Calculated properties

Within DFT (PBEsol), monoclinic AgBiO2 (No. 12) (remark: without LO-TO splitting) is found to have a highest phonon wavenumber at q = 0 (without LO–TO splitting) of 579 cm⁻¹.

Within DFT (PBEsol), rhombohedral La2NiGa (No. 160) (remark: without LO-TO splitting) is found to have a highest phonon wavenumber at q = 0 (without LO–TO splitting) of 207 cm⁻¹.

tetragonal KBaSeI (No. 123) was studied in DFT (PBEsol) (remark: without LO-TO splitting), where its highest phonon wavenumber at q = 0 (without LO–TO splitting) equals 152 cm⁻¹.

Within DFT (r2SCAN), tetragonal IrNiSi4 (No. 123) (remark: without LO-TO splitting) is found to have a highest phonon wavenumber at q = 0 (without LO–TO splitting) of 430 cm⁻¹.

Within rigid-ion Morse (force field), hexagonal BaAl2O4 (No. 182) (remark: doubtful: the result may have an error that comes from the set-up or the analysis; without LO-TO splitting) is found to have a highest phonon wavenumber at q = 0 (without LO–TO splitting) of 909 cm⁻¹.

Within MACE-MPA-0 (machine-learned potential), A15 Ta3Au (Pm-3n) (-0.5% uniaxial strain along [001]) (remark: without LO-TO splitting) is found to have a highest phonon wavenumber at q = 0 (without LO–TO splitting) of 89 cm⁻¹.

tetragonal Ca4BaTe5 (No. 139) was studied in DFT (PBEsol) (remark: without LO-TO splitting), where its highest phonon wavenumber at q = 0 (without LO–TO splitting) equals 195 cm⁻¹.

Within HSE06+D3(BJ), rhombohedral SrGa2H6 (No. 160) (remark: without LO-TO splitting) is found to have a highest phonon wavenumber at q = 0 (without LO–TO splitting) of 1879 cm⁻¹.

Within optPBE-vdW, GaAlB2Sb4 (Pmm2) (remark: without LO-TO splitting) is found to have a highest phonon wavenumber at q = 0 (without LO–TO splitting) of 493 cm⁻¹.

Within DFT (r2SCAN), wurtzite BeS (P63mc) (at 4.5 GPa) (remark: without LO-TO splitting) is found to have a highest phonon wavenumber at q = 0 (without LO–TO splitting) of 635 cm⁻¹.

Within hybrid DFT (HSE06), YV2Ga2 (I4/mmm) (at 10 GPa) (remark: without LO-TO splitting) is found to have a highest phonon wavenumber at q = 0 (without LO–TO splitting) of 301 cm⁻¹.

Within DFT (PBEsol), hexagonal ZnTe (No. 181) (remark: without LO-TO splitting) is found to have a highest phonon wavenumber at q = 0 (without LO–TO splitting) of 203 cm⁻¹. Experiment gives ZnTe (F-43m) a highest zone-centre phonon of 176.8 cm⁻¹ (inelastic neutron scattering at room temperature).

orthorhombic Cs2VI3F (No. 71) (under uniaxial strain of +3% in the [010] direction, other dimensions fixed) was studied in DFT (PBEsol) (remark: without LO-TO splitting), where its highest phonon wavenumber at q = 0 (without LO–TO splitting) equals 275 cm⁻¹.

rhombohedral LaPtCu2 (No. 160) was studied in PET-OMat-S (machine-learned potential) (remark: without LO-TO splitting), where its highest phonon wavenumber at q = 0 (without LO–TO splitting) equals 209 cm⁻¹.

trigonal CaPtWO6 (No. 149) (in the unit cell of SrPtWO6) was studied in DFT (LDA) (remark: without LO-TO splitting), where its highest phonon wavenumber at q = 0 (without LO–TO splitting) equals 733 cm⁻¹.

rhombohedral RbLuSe2 (No. 166) was studied in DFT (PBEsol) (remark: without LO-TO splitting), where its highest phonon wavenumber at q = 0 (without LO–TO splitting) equals 173 cm⁻¹.

tetragonal BaFeRhP2 (No. 119) was studied in DFT (r2SCAN) (remark: without LO-TO splitting), where its highest phonon wavenumber at q = 0 (without LO–TO splitting) equals 401 cm⁻¹.

LiFeF4 (I-4) was studied in DFT (r2SCAN) (remark: without LO-TO splitting), where its highest phonon wavenumber at q = 0 (without LO–TO splitting) equals 634 cm⁻¹.

Within GFN1-xTB (tight binding), tetragonal RePd8 (No. 139) (remark: without LO-TO splitting) is found to have a highest phonon wavenumber at q = 0 (without LO–TO splitting) of 172 cm⁻¹.

Within DFT (LDA), SnSe (P3m1) (-1.2% biaxial strain in the (0001) plane) (remark: doubtful: it relaxed to a cell whose proportions differ from the given one's by over 8%; without LO-TO splitting) is found to have a highest phonon wavenumber at q = 0 (without LO–TO splitting) of 166 cm⁻¹.

Within SevenNet-l3i5 (machine-learned potential), rhombohedral TaNbCo3Ag (No. 160) (in the unit cell of TaNbCo3Cu) (remark: without LO-TO splitting) is found to have a highest phonon wavenumber at q = 0 (without LO–TO splitting) of 402 cm⁻¹.

rhombohedral NaLi2BiCl6 (No. 146) was studied in DFT (r2SCAN) (remark: without LO-TO splitting), where its highest phonon wavenumber at q = 0 (without LO–TO splitting) equals 272 cm⁻¹.

monoclinic Hf2ZrIr6Pt3 (No. 12) (+1.5% equibiaxial strain in (001), other strain components zero) was studied in PET-OMat-S (machine-learned potential) (remark: without LO-TO splitting), where its highest phonon wavenumber at q = 0 (without LO–TO splitting) equals 198 cm⁻¹.

triclinic LaNiO4 (No. 2) (ε_[001] = -2%, uniaxial) was studied in DFT (PBEsol) (remark: without LO-TO splitting), where its highest phonon wavenumber at q = 0 (without LO–TO splitting) equals 898 cm⁻¹.